First-principles data

| Crystal | Space group | Case | Method | Average volume per atom [A^3/atom] | measured |
|---|---|---|---|---|---|
| rhombohedral InGaO$_3$ | R$\bar{3}$ | - | LDA | 11 | InGaO3 (P63/mmc): volume 11.42 Å³/atom (diffraction) |
| Zn6S3SeTe2 | P3m1 | - | LDA | 22 | - |
| tetragonal Hf$_2$Nb$_2$CrN$_5$ | I4/mmm | +1.2% biaxial strain in the (001) plane | PBEsol | 11 | - |
| Y4Pd4AlBi | P4/m | - | PBE | 22 | - |